Simulation summary

## InYScAl (F-43m, #216)
SevenNet-0 (machine-learned potential) results
volume: 23.1 Å³ per atom

## SrAgSi (P63/mmc, #194)
HISS results
volume: 25.5 Å³ per atom

## In2GaAl3As6 (P3m1)
PET-OMat-S (machine-learned potential) results
volume: 25.5 Å³ per atom

## Cu2Sb-type manganese aluminum germanide (P4/nmm, #129)
HSE12 results
remark: doubtful
volume: 16.9 Å³ per atom
lab value: volume 15.15 Å³/atom (diffraction)